First-principles data

crystal & symmetry & case & functional & result & experimental value \\
\hline
Na$_4$SeO$_5$ & I4, no. 79 & cell parameters taken from Na$_4$TeO$_5$ & HSE06 & theoretical lowest direct bandgap 3.475 eV & - \\
La$_4$SiGeBr$_4$ & P2/m, no. 10 & shear strain of +3.6% between the [100] and [010] directions & HSE06+D3 & theoretical lowest direct bandgap 0.633 eV; ΔE vs. the undeformed cell 3.418 meV atom⁻¹; τ 0.894 GPa & - \\
NaLiV$_2$Se$_3$S & C2/m, no. 12 & (001) plane strained biaxially by +3%, remaining dimensions unchanged & evGW0@r²SCAN & theoretical lowest direct bandgap 1.026 eV & - \\
Na2AgTlF6 & R3 & - & vdW-DF3-opt1 & theoretical lowest direct bandgap 1.123 eV & - \\
chrysene (C$_{18}$H$_{12}$) & - & - & r²SCAN & theoretical lowest direct bandgap 2.708 eV & optical gap = 3.3 eV (20 K, transmission EELS) \\
Sr$_2$Pb$_4$O$_4$BrCl$_3$ & P1, no. 1 & under biaxial strain of -3% in the (001) plane & r²SCANh & theoretical lowest direct bandgap 3.254 eV & - \\
Hf$_2$PtSe$_3$Te$_3$ & Cm, no. 8 & ε_[100] = +1.6%, uniaxial & HSE12 & theoretical lowest direct bandgap 1.088 eV & - \\
Fe2BiSbO8 & Immm & - & HSE06 & theoretical lowest direct bandgap 2.259 eV; largest on-site spin moment 4.200 Bohr magnetons & - \\
MgCd$_2$SSe$_2$ & P3m1, no. 156 & - & evGW0@r²SCAN & theoretical lowest direct bandgap 1.907 eV & - \\
ordered Rb$_{0.5}$Li$_{1.5}$S & C2/m, no. 12 & under biaxial strain of +0.75% in the (100) plane & HSE06 & theoretical lowest direct bandgap 4.159 eV; ΔE vs. the undeformed cell 0.207 meV atom⁻¹; average in-plane stress (σ$_{xx}$ + σ$_{yy}$)/2 (tensile > 0) 0.341 GPa & - \\
Li$_3$SO$_4$F & P-43m, no. 215 & - & HSE06 & theoretical lowest direct bandgap 9.209 eV & - \\
Mg$_2$Zn$_4$Se$_5$Te & Cm, no. 8 & under biaxial strain of -1% in the (100) plane & evGW@r²SCAN & theoretical lowest direct bandgap 2.778 eV & - \\
Mg$_3$Nb$_6$O$_{11}$ & P-3m1, no. 164 & under biaxial strain of +0.75% in the (10-10) plane & r²SCAN & theoretical lowest direct bandgap 0.961 eV & - \\
α-AgGaO$_2$ & - & under biaxial strain of +0.75% in the (0001) plane & TPSSh & theoretical lowest direct bandgap 2.781 eV; ΔE vs. the undeformed cell 1.041 meV atom⁻¹; average in-plane stress (σ$_{xx}$ + σ$_{yy}$)/2 (tensile > 0) 2.239 GPa & unstrained AgGaO2 (Pna21): band gap = 2.2 eV (powder) \\
SbAs$_5$S$_3$Se$_6$ & Cm, no. 8 & ε_[100] = -1.5%, uniaxial & HSE06+D3(BJ) & theoretical lowest direct bandgap 0.858 eV & - \\
Au2CdSiS3Se & Cm & - & MVS & theoretical lowest direct bandgap 1.641 eV & - \\
α-V$_2$O$_5$ & Pmmn, no. 59 & shear strain of +1.5% between the [010] and [001] directions & r²SCAN & theoretical lowest direct bandgap 2.318 eV & unstrained V2O5 (Pmmn): smallest direct gap = 2.3 eV (powder, diffuse reflectance) \\
ZrSn$_2$S$_4$Se$_2$ & C2/m, no. 12 & under biaxial strain of +1.5% in the (001) plane & HSE06+D3 & theoretical lowest direct bandgap 1.320 eV; ΔE vs. the undeformed cell 4.638 meV atom⁻¹; average in-plane stress (σ$_{xx}$ + σ$_{yy}$)/2 (tensile > 0) 2.026 GPa & - \\
Na3InCl6 & R3 & at 2 GPa & DD-r²SCANH & theoretical lowest direct bandgap 7.358 eV & - \\
LuScTa$_2$O$_8$ & P2, no. 3 & - & vdW-DF & theoretical lowest direct bandgap 4.125 eV & - \\
C$_4$H$_7$BrINTe$_2$ & Cc, no. 9 & ε_[001] = +2%, uniaxial & HSE06 & theoretical lowest direct bandgap 2.797 eV; m$_h$* (harmonic average over directions) 2.427 m0; ΔE vs. the undeformed cell 0.154 meV atom⁻¹; uniaxial normal stress (compression negative) 0.112 GPa & - \\
Cs$_2$KRbMg$_2$Cd$_2$Sb$_4$ & Fmm2, no. 42 & +2.4% [100] uniaxial strain, lateral dimensions fixed & r²SCAN & theoretical lowest direct bandgap 0.593 eV & - \\
Hg$_3$Zn$_3$Se$_4$Te$_2$ & P3m1, no. 156 & ε_[0001] = -4.5%, uniaxial & HSE06 & theoretical lowest direct bandgap 0.618 eV & - \\
Mg6SSeTe4 & P3m1 & +3.38% shear strain between [0001] and [11-20] & HSE06 & theoretical lowest direct bandgap 2.640 eV; m$_h$* (harmonic average over directions) 0.574 m0; ΔE vs. the undeformed cell 1.351 meV atom⁻¹; τ 0.421 GPa & - \\
C$_5$H$_6$IN$_3$O$_2$ & P2$_1$2$_1$2$_1$, no. 19 & at a pressure of 2 GPa & HSE06+D3(BJ) & theoretical lowest direct bandgap 2.586 eV & C5H6IN3O2 (P212121) at ambient pressure: optical gap = 2.53 eV (UV-Vis transmission cutoff) \\
HfOS & P213 & -1.5% uniaxial strain along [001] & HSE06@PBE & theoretical lowest direct bandgap 4.857 eV & - \\
MgScNO & Pbcm, no. 57 & at a pressure of 3 GPa & LDA & theoretical lowest direct bandgap 1.423 eV & - \\
Be$_2$CdZn$_2$Se$_5$ & I-4m2, no. 119 & - & PBEsol & theoretical lowest direct bandgap 1.502 eV & - \\
Sr$_2$SnPtO$_6$ & Fm-3m, no. 225 & - & HSE06 & theoretical lowest direct bandgap 1.501 eV; median optical excitation energy 8.611 eV & - \\
Mg$_2$CdZnS$_4$ & Cm, no. 8 & at a pressure of 3 GPa & GLLB-SC & theoretical lowest direct bandgap 3.950 eV & - \\
TlIn$_4$I$_5$ & R-3m, no. 166 & - & HSE06 & theoretical lowest direct bandgap 1.989 eV; Voigt–Reuss–Hill shear modulus 5.90 GPa; Young's modulus (Voigt–Reuss–Hill average) 15.50 GPa; C$_{11}$ 21.53 GPa; C$_{12}$ 8.15 GPa; C$_{13}$ 11.89 GPa & - \\
KNaCdSnS$_4$ & I-4, no. 82 & shear strain of +1.5% between the [100] and [001] directions & DD-RSH-CAM & theoretical lowest direct bandgap 3.790 eV & - \\